Calculated properties

- orthorhombic GaAl₃N₂As₂ (space group Cmm2): DFT-r2SCAN volume per atom 15.8 Å^3/atom
- trigonal ordered MgS₀.₅Te₀.₅ (space group P3m1): evGW0@r2SCAN calculated band gap 3.27 eV
- hexagonal Ca₂NI (space group P6₃/mmc): DFT (LDA) volume per atom 21.5 Å^3/atom
- cubic Y₃MgN (space group Pm-3m): TM formation energy from the elements -0.79 eV atom⁻¹
- orthorhombic Ga₂Te₃ (space group Imm2): AM05 volume per atom 32.0 Å^3/atom
- Mn (space group R-3m), -2% biaxial strain in the (0001) plane: DFT (LDA) volume per atom 9.8 Å^3/atom; vs measured: unstrained Mn (I-43m): volume = 12.20 Å³/atom (diffraction)
- MgCd2S2Te (space group P3m1), +1.5% biaxial strain in the (0001) plane: DSH calculated Eg (direct) 1.565 eV
- NbW2CN2 (space group Amm2): PET-OMAD-S (machine-learned potential) formation energy from the elements -0.52 eV atom⁻¹
- rhombohedral Mg₂Zn₂SeTe₃ (space group R3m), ε = +2% along [11-20], all other strain components zero: PET-MAD-S 1.6 (machine-learned potential) (remark: without LO-TO splitting) maximum zone-center phonon frequency (no LO-TO splitting) 291 1/cm
- monoclinic BiScLi₂Te₄ (space group P2/m), in the Li₂YBiTe₄ lattice: PET-MAD-S 1.6 (machine-learned potential) (remark: without LO-TO splitting) maximum zone-center phonon frequency (no LO-TO splitting) 215 1/cm
- hexagonal InWTiC (space group P6₃mc): DFT-PBEsol (remark: without LO-TO splitting) maximum zone-center phonon frequency (no LO-TO splitting) 695 1/cm
- trigonal MgH₂CdO₂Cl₂ (space group P3m1): TPSS volume per atom 14.5 Å^3/atom
- Mg2Nb2Se7 (space group C2/m): SevenNet-0 (machine-learned potential) compression modulus 33 GPa
- RbInO2 (space group R-3m): DFT-r2SCAN formation energy from the elements -1.77 eV atom⁻¹
- rhombohedral Sr₂NCl (space group R-3m), in the Ba₂NCl lattice: LAK calculated band gap 1.86 eV
- Y2S3 (space group C2/m): PET-OMat-S (machine-learned potential) (remark: without LO-TO splitting) maximum zone-center phonon frequency (no LO-TO splitting) 300 1/cm
- hexagonal Zn₃LaCd₂ (space group P6/mmm): DFT-r2SCAN calculated band gap 0.00 eV
- rhombohedral Zn₄CdSeTe₄ (space group R3m), +2.4% (10-10) biaxial strain, out-of-plane dimension fixed: DFT-PBEsol energy relative to the unstrained structure 11.17 meV/atom, direction-averaged in-plane stress σip (positive for tension) 2.526 GPa
- Hf6Sc2In (space group Immm): DFT-PBEsol compression modulus 97 GPa
- Sr2LaHfO6 (space group C2/m): DFT-HSE06 volume per atom 15.7 Å^3/atom
- hexagonal CoS: RPA@r2SCAN formation energy from the elements -0.35 eV atom⁻¹; vs measured: formation enthalpy = -19.8 kcal/mol (β, 298 K)
- orthorhombic Ir₂CaBaGe₆ (space group Amm2), 9 GPa: DFT-PBEsol electronic density of states near the Fermi level (within about 0.2 eV) 0.346 states/eV per atom
- Al2AsSb (space group P-4m2), -1.5% uniaxial strain along [110]: DFT-PBEsol energy relative to the unstrained structure 1.113 meV/atom, tension-positive uniaxial stress -0.898 GPa
- trigonal V₆N (space group P-31m), in the Mn₆N lattice: DFT-r2SCAN lowest zone-center optical phonon frequency (negative if imaginary) -193.0 1/cm